| Formula | Space group | Theory | Cell volume per atom [Å³ per atom] | experiment |
|---|---|---|---|---|
| Hg4TeS3 | P-43m | PBEsol | 27.7 | - |
| SnGeSiN4 | P21/m | PBE | 13.3 | - |
| BaLaFe2O6 | Fm-3m | MACE-MPA-0 (machine-learned potential) | 12.6 | - |
| NiCo2Si6 | Immm | SevenNet-0 (machine-learned potential) | 13.0 | - |
| Cr3Si-type trimolybdenum silicide | - | MACE-MPA-0 (machine-learned potential) | 14.9 | volume 14.64 Å³/atom (diffraction) |
| magnesium tantalate | Amm2 | r2SCAN | 17.0 | MgTa2O6 (P42/mnm): volume 11.38 Å³/atom (diffraction) |
| VScSr2O6 | I4/m | SevenNet-l3i5 (machine-learned potential) | 12.6 | - |
| In2CTe | Cm | MACE-MPA-0 (machine-learned potential) | 25.2 | - |
| aluminum antimonide | - | PBEsol | 29.1 | volume 28.86 Å³/atom (diffraction) |
| Al4GaP4As | R3m | PET-MAD-S 1.6+D3(BJ) (machine-learned potential) | 20.6 | - |
| indium arsenide | - | PBEsol | 28.1 | volume 27.79 Å³/atom (diffraction) |
| NbTaTe8 | P422 | PBEsol | 28.6 | - |
| zinc-blende SnGe | - | GFN1-xTB (tight binding) | 28.3 | - |
| MoNbZr2C4 | C2/m | PBE | 11.8 | - |
| Sn3ZrO8 | R-3 | PBEsol | 11.3 | - |
| CdHgSSe | R3m | PET-OMat-S (machine-learned potential) | 28.4 | - |
| Mn6NdSi5Ge | P6mm | MACE-MPA-0 (machine-learned potential) | 13.8 | - |
| AlYSc2Si4O14 | C2 | MS2 | 11.4 | - |
| cubic mercury telluride | F-43m | Stillinger-Weber (force field) | 33.7 | volume 33.85 Å³/atom (diffraction) |
| SnHfO4 | P21/m | PET-OMat-S+D3(BJ) (machine-learned potential) | 11.7 | - |
| In3AsP2 | P4mm | PET-OMat-S (machine-learned potential) | 23.0 | - |
| AgCuIn4 | I422 | r2SCAN | 21.0 | - |
| MoHfAs4 | Cm | PBEsol | 17.9 | - |
| Ca2SiCO6 | R32 | PBE+D3 | 13.3 | - |